Simulation summary

InGaSe2 (R3m) by PET-OMat-S+D3(BJ) (machine-learned potential) -> energy of formation -0.50 eV/atom
Ni6Si2Ge (P-6, #174), at a pressure of 20 GPa by DFT (r2SCAN) -> volume 10.1 Å³/atom
TiSiO4 (C2/m, #12), ε_[010] = +3%, uniaxial by PET-MAD-S 1.6+D3(BJ) (machine-learned potential) -> energy relative to the unstrained cell 8.794 meV/atom, uniaxial stress, positive in tension 9.374 GPa
gallium aluminum arsenide (Ga2AlAs3) (Cm, #8) by DFT-PBE -> lattice constant a 21.14 Å, lattice constant b 4.076 Å, lattice constant c 7.046 Å, density 4.539 g/cm³, mean distance to the nearest neighbour 2.489 Å, β of the conventional cell 109.4 °
Nb2Pt3Co3 (P-4m2), on the lattice of Nb2Ru3Co3 by DFT-PBEsol -> net moment 0.08 μB/atom
L10 CoPt, antiferromagnetic order between adjacent (001) planes by DFT (r2SCAN) (remark: doubtful: it includes the strain energy of another functional's geometry) -> energy relative to the ferromagnetic start 21.88 meV per Co atom
Ta (Fm-3m, #225) by DFT-PBEsol -> density 16.48 g/cm³, mean distance to the nearest neighbour 2.954 Å, lattice constant a 4.178 Å, mean distance from the Ta site to its 12 nearest neighbours 2.954 Å; vs measured: Ta (Im-3m): density = 16.6 g/cm³ (bulk)
Ge2SeTe (P21/m, #11), applied [010]–[100] shear of +3.6% by HSE06@PBE -> calculated band gap 0.48 eV
HfNb2O6 (C2), on the lattice of HfTi2O6 by DFT-PBE -> mean distance to the nearest neighbour 1.907 Å, mean distance from the Nb site to its 4 nearest neighbours 1.904 Å
rock-salt InN (Fm-3m, #225), (001)-plane biaxial strain: -0.75% by SevenNet-0 (machine-learned potential) (remark: without LO-TO splitting) -> top optical phonon 301 cm-1; vs measured: InN (F-43m): highest zone-centre phonon = 457 cm⁻¹ (film, Raman scattering)
1T-TiTe2 by DFT (LDA) -> lowest optical phonon at the zone centre (negative if imaginary) 103.5 cm⁻¹
Cd2HgS2Se (P3m1, #156), at a pressure of 1.5 GPa by DFT-PBE -> change in volume -2.815 %